compound & symmetry & system & expt. & method & remark & result \\
\hline
Ge9C & R3m & - & - & PBE & - & average DOS within approximately ±0.2 eV of the Fermi level 0.081 states/eV per atom; G$_{VRH}$ 46.21 GPa; Hill Young's modulus E$_H$ 112.4 GPa; elastic stiffness constant C$_{11}$ 127.3 GPa; elastic stiffness constant C$_{12}$ 39.74 GPa; elastic stiffness constant C$_{13}$ 26.60 GPa \\
LiAlI$_4$ & #115 & - & - & PET-OMat-S+D3(BJ) (machine-learned potential) & without LO-TO splitting & highest Γ-point phonon frequency 320 1/cm \\
PbCd$_2$Se$_3$ & #44 & - & - & SevenNet-l3i5 (machine-learned potential) & - & mean atomic volume 33 A^3/atom \\
ZnSnO$_2$ & #99 & - & - & revPBE+D3 & - & mean atomic volume 17 A^3/atom \\
D023 ZrAl$_3$ & - & - & Young's modulus = 200 GPa (295 K, Berkovich nanoindentation), C11 = 208.8 GPa (295 K), C12 = 70.5 GPa (295 K), C13 = 49.1 GPa (295 K) & PBE & - & average DOS within approximately ±0.2 eV of the Fermi level 0.272 states/eV per atom; G$_{VRH}$ 84.22 GPa; Hill Young's modulus E$_H$ 198.5 GPa; elastic stiffness constant C$_{11}$ 209.3 GPa; elastic stiffness constant C$_{12}$ 64.88 GPa; elastic stiffness constant C$_{13}$ 44.08 GPa \\
MnNiAgGa & #99 & - & - & PBE & - & mean atomic volume 14 A^3/atom \\
CdSnO$_3$ & #12 & -3% biaxial strain in the (001) plane, other dimensions held & - & LAK & doubtful & directional harmonic mean hole mass ⟨1/m$_h$*⟩⁻¹ 4.087 m0 \\
SnCdSe$_2$ & - & free-standing 2D crystal, +3% uniaxial strain along a shortest lattice vector, other dimensions held & - & PBE & doubtful & ionization potential (IP) 5.5 eV \\
LaLuO3 & C2/m & - & - & PBEsol & - & directional harmonic mean hole mass ⟨1/m$_h$*⟩⁻¹ 2.132 m0 \\
La$_2$NiZnO$_6$ & #148 & +3% uniaxial strain along [0001] & - & PBEsol & - & average Poisson strain -0.937 % \\
cubic double perovskite Sr$_2$GaSbO$_6$ & - & - & - & PBE & - & theoretical smallest direct gap 1.155 eV \\
MoSTe & - & free-standing 2D crystal & - & LDA & - & frequency of the lowest Γ-point optical mode (negative values denote imaginary frequencies) 163.5 1/cm \\
ordered Zr$_{0.75}$Ti$_{0.25}$N & #166 & - & - & LDA & - & formation energy -2.4 eV atom⁻¹ \\
WTeO6 & P21 & - & - & PBEsol & - & theoretical smallest direct gap 1.609 eV \\
YScGa$_2$N$_4$ & #8 & - & - & PBE & - & theoretical VBM–CBM gap 1.3 eV \\
ordered Ta$_{0.75}$Nb$_{0.25}$Ru & #139 & at 12 GPa & - & PBE & - & volume change -4.405 % \\
Ba$_2$LaNbO$_6$ & #12 & +1% biaxial strain in the (100) plane & - & PET-MAD-S 1.6 (machine-learned potential) & - & strain energy per atom 2.489 meV per atom; average in-plane stress (σ$_{xx}$ + σ$_{yy}$)/2 (tensile > 0) 2.470 GPa \\
ScBi$_2$AlO$_6$ & #146 & - & - & PBEsol & - & electron effective mass m* 0.56 m0 \\
FeNi$_2$O$_3$ & #164 & +0.8% biaxial strain in the (10-10) plane & - & PBE & not the ground state & average DOS within approximately ±0.2 eV of the Fermi level 0.801 states/eV per atom; spin polarization ratio near the Fermi energy -52.08 %; largest single-site spin moment (m$_{max}$) 3.629 Bohr magnetons \\
Cd3SeTe2 & I-4m2 & -1.2% uniaxial strain along [100] & - & PBE & - & mean atomic volume 34 A^3/atom \\
GeSi9 & I-4 & - & - & SevenNet-0 (machine-learned potential) & - & bulk modulus 89 GPa \\
YSe & Fm-3m & on the lattice of YTe & - & r2SCAN & - & average nearest-neighbor distance 3.083 angstrom; ⟨d⟩ from the Se site to its 6 NNs 3.083 angstrom \\
YCo$_9$In$_2$ & #127 & - & - & PBE & - & formation energy -0.1 eV atom⁻¹ \\
Ba$_4$MnTaO$_8$ & #65 & - & - & r2SCAN & - & largest single-site spin moment (m$_{max}$) 3.750 Bohr magnetons \\